Simulation summary

BaCaC2O6 [P21/m] was studied in CAM-B3LYP, where its computed maximum gap around the Fermi energy equals 9.974 eV and its computed occupied-unoccupied gap equals 9.974 eV.
Within DFT (PBEsol), the P<sub>Te</sub> defect in rhombohedral CsLaTe<sub>2</sub> [R-3m, no. 166] (sublattice concentration 1/14) is found to have a computed maximum gap around the Fermi energy of 1.487 eV and a computed occupied-unoccupied gap of 0.000 eV.
Within hybrid DFT (HSE06), the Sn<sub>Co</sub> defect in double perovskite La<sub>2</sub>FeCoO<sub>6</sub> [R-3, no. 148] (sublattice concentration 1/4) is found to have a computed maximum gap around the Fermi energy of 2.467 eV, a computed occupied-unoccupied gap of 0.000 eV and a maximum site-projected spin moment of 4.109 μB.
Within r2SCAN+rVV10, Hg substituting for Au in Rb3AuSn4 [Pmmn] (1 in 4) (remark: doubtful) is found to have a computed maximum gap around the Fermi energy of 0.379 eV.
Within AK13, the neutral Va<sub>Si</sub> defect (site 2 of 2) in rhombohedral SnSi<sub>6</sub>C<sub>7</sub> [R3, no. 146] (28 atoms/cell) is found to have a computed maximum gap around the Fermi energy of 1.711 eV and a computed occupied-unoccupied gap of 1.711 eV.
Within hybrid DFT (HSE06), YSc3In2N6 [P3m1] is found to have a computed maximum gap around the Fermi energy of 1.538 eV and a computed occupied-unoccupied gap of 1.538 eV.
Within rSCAN, the Sr<sub>Cd</sub> defect in chalcopyrite cadmium silicon diarsenide [I-42d, no. 122] (sublattice concentration 1/8) is found to have a computed maximum gap around the Fermi energy of 0.985 eV and a computed occupied-unoccupied gap of 0.985 eV. Measurements on undoped CdSiAs2 (I-42d) find a band gap of 1.55 eV.
Within hybrid DFT (HSE06), the Bi<sub>S</sub> defect (site 3 of 3) in rhombohedral cadmium monosulfide [R3m, no. 160] (sublattice concentration 1/12) is found to have a computed maximum gap around the Fermi energy of 0.244 eV, a computed occupied-unoccupied gap of 0.000 eV and a maximum site-projected spin moment of 0.342 μB. Measurements on undoped CdS (P63mc) find a band gap of 2.4 eV (295 K).
The Nb<sub>V</sub> defect (4-fold site) in tetragonal Sc<sub>2</sub>VO<sub>5</sub> [I-4, no. 82] (sublattice concentration 1/5) was studied in PBE0 (remark: doubtful), where its computed maximum gap around the Fermi energy equals 1.933 eV.
macedonite (lead(II) titanate) was studied in hybrid DFT (HSE06), where its computed maximum gap around the Fermi energy equals 3.210 eV and its computed occupied-unoccupied gap equals 3.210 eV.
Within hybrid DFT (HSE06), the neutral Va<sub>In</sub> defect in rhombohedral InMn<sub>2</sub>GaO<sub>6</sub> [R3, no. 146] (40 atoms/cell) is found to have a computed maximum gap around the Fermi energy of 0.369 eV, a computed occupied-unoccupied gap of 0.000 eV, a cell spin magnetic moment of 29 μB and a maximum site-projected spin moment of 3.864 μB.
Within sX-LDA, the Te<sub>Hf</sub> defect in CdI2-type hafnium(IV) selenide (sublattice concentration 1/9) is found to have a computed maximum gap around the Fermi energy of 0.995 eV and a computed occupied-unoccupied gap of 0.995 eV. Experimentally, undoped HfSe2 (1T octahedral layered, P-3m1) has a band gap of 1.13 eV.
The neutral N<sub>i</sub> defect in tetragonal Sc<sub>2</sub>GaAlN<sub>4</sub> [I-4, no. 82] (32 atoms/cell) was studied in hybrid DFT (HSE06) (remark: doubtful), where its computed maximum gap around the Fermi energy equals 1.627 eV.
The Rb<sub>Ba</sub> defect (site 2 of 2) in orthorhombic barium metatitanate [C222<sub>1</sub>, no. 20] (sublattice concentration 1/6) was studied in DFT (r2SCAN), where its computed maximum gap around the Fermi energy equals 1.433 eV and its computed occupied-unoccupied gap equals 0.715 eV. In the lab, undoped BaTiO3 (tetragonal, P4mm) shows a band gap of 3.2 eV.
Within HSE06+D3(BJ), the neutral Va<sub>Sb</sub> defect (next to 1 Se and 5 Te) in monoclinic Sb<sub>2</sub>SeTe<sub>2</sub> [P2<sub>1</sub>/m, no. 11] (40 atoms/cell) is found to have a computed maximum gap around the Fermi energy of 0.690 eV and a computed occupied-unoccupied gap of 0.000 eV. In the lab, undoped Sb2SeTe2 (alloy, R-3m) shows a band gap of 0.24 eV (300 K, infrared transmission).
The B<sub>Ge</sub> defect in tetragonal BeHgGeSe<sub>4</sub> [I-4, no. 82] (sublattice concentration 1/5) was studied in DFT (r2SCAN), where its computed maximum gap around the Fermi energy equals 1.276 eV and its computed occupied-unoccupied gap equals 0.000 eV.